Computed values

GGA-PBEsol predicts that Na2SnWO6 [R-3, No. 148] (remark: without LO-TO splitting) has a highest zone-center phonon frequency of 896 cm-1. GGA-PBEsol predicts that Li4Fe3NiO8 [R-3m, No. 166] (-3.6% biaxial strain in the (0001) plane, other dimensions held) has a density of states within about 0.4 eV of the Fermi level of 0.592 states/eV per atom, a spin polarisation near the Fermi level of -55.17 %, a largest spin moment on one atom of 1.060 μB and a mean in-plane stress, positive in tension of -16.72 GPa. r2SCAN meta-GGA predicts that In2NSb [R3m] (+0.75% uniaxial strain along [11-20]) has a lattice constant a of 3.949 Å, a lattice constant c of 21.38 Å, a density of 6.272 g/cm³, a mean distance to the nearest neighbour of 2.349 Å, a shortest distance from Sb to its first shell of neighbours of 2.760 Å and a longest distance from Sb to its first shell of neighbours of 2.925 Å. GGA-PBE gives ZrGe2SiO8 [Cmm2, No. 35] (remark: doubtful: it includes the strain energy of another functional's geometry) a formation energy of -2.19 eV/atom. PET-OMat-S (machine-learned potential) predicts that Ga3Al2As4Bi [R3m] has an elastic constant C44 of 25.26 GPa, a Poisson's ratio (Hill average) of 0.269, a longitudinal speed of sound in a polycrystal of 4.344 km/s, a transverse speed of sound in a polycrystal of 2.442 km/s and an elastic Debye temperature of 274.9 K. SevenNet-l3i5 (machine-learned potential) gives T2 phase W5B2Si (remark: without LO-TO splitting) a highest zone-center phonon frequency of 551 cm-1. rSCAN gives gallium(III) phosphate [Pnma, No. 62] a mean electron effective mass of 0.43 m_e. In experiments on W (Im-3m), the shear modulus is 161 GPa (approximate value), the Young's modulus is 407 GPa (wire), the C11 is 501 GPa (bcc, single crystal, 298 K) and the C12 is 198 GPa (bcc). DFT-LDA predicts that wolfram [Im-3m, No. 229] has a density of states within about 0.2 eV of the Fermi level of 0.470 states/eV per atom, a mean Fermi velocity of 8.499 10⁵ m/s, a shear modulus (Hill average) of 161.4 GPa, a Young's modulus (Hill average) of 419.2 GPa, an elastic constant C11 of 580.2 GPa and an elastic constant C12 of 230.1 GPa. PET-OMat-S (machine-learned potential) predicts that ScVSe2Te2 [P-6m2, No. 187] (remark: doubtful: it includes the strain energy of another functional's geometry) has a formation energy of -0.69 eV/atom. MACE-MPA-0 (machine-learned potential) gives Cd5BeS3Se3 [P3m1, No. 156] a volume of 26.0 Å³/atom. As measured, ZrO2 (P21/c) has a smallest direct gap of 5.3 eV (monoclinic, electron energy loss spectroscopy). HSE06@PBE predicts that monoclinic ZrO2 [P21/c] has a calculated smallest direct gap of 5.589 eV. PBE+U gives Gd2RuAg3 [P6_3/mmc, No. 194] a largest spin moment on one atom of 7.000 μB. DFT-LDA predicts that CoNi2Pt [P2/m, No. 10] (on the lattice of CoNi2Cu) has a density of states within about 0.2 eV of the Fermi level of 1.328 states/eV per atom, a mean Fermi velocity of 2.764 10⁵ m/s, a spin polarisation near the Fermi level of -55.62 % and a largest spin moment on one atom of 1.429 μB. GGA-PBEsol predicts that wurtzite indium monoantimonide has a lowest optical phonon at the zone centre (negative if imaginary) of 28.66 cm⁻¹. GGA-PBEsol gives Sc2AlInN4 [Pmm2] (-1.6% biaxial strain in the (001) plane) a calculated smallest direct gap of 1.284 eV. DFT-LDA predicts that SnCdO2 [P4mm, No. 99] (at 3 GPa) has a volume of 15.1 Å³/atom. r2SCAN meta-GGA gives WAsI [P-6m2, No. 187] a calculated band gap of 0.00 eV. DFT-LDA gives MgZnO2 [P4/mmm] (+2% uniaxial strain along [100]) a volume of 9.3 Å³/atom. r2SCAN meta-GGA predicts that ordered PbGe0.25Sn0.75 [P2, No. 3] has a volume of 36.8 Å³/atom. r2SCAN meta-GGA predicts that MoNiSi [F-43m, No. 216] has a density of states within about 0.2 eV of the Fermi level of 0.442 states/eV per atom, a mean Fermi velocity of 1.764 10⁵ m/s, a spin polarisation near the Fermi level of 35.85 % and a largest spin moment on one atom of 1.401 μB. GGA-PBE gives C14 TiMn2 a density of states within about 0.4 eV of the Fermi level of 1.334 states/eV per atom, a largest spin moment on one atom of 0.005 μB and a spin polarisation near the Fermi level of 1.33 %. GGA-PBE gives ordered Sn0.25Si0.75 [Pmma, No. 51] (+3% uniaxial strain along [010]) a volume of 24.0 Å³/atom. GGA-PBEsol predicts that Be [P63/mmc] (+1.6% biaxial strain in the (0001) plane, other dimensions held) has a mean distance to the nearest neighbour of 2.219 Å, a shortest distance from Be to its first shell of neighbours of 2.219 Å and a longest distance from Be to its first shell of neighbours of 2.293 Å. DFT-LDA predicts that ordered MnSe0.5Te0.5 [P-6m2, No. 187] (+0.5% biaxial strain in the (11-20) plane) (remark: doubtful) has a density of states within about 0.2 eV of the Fermi level of 0.144 states/eV per atom.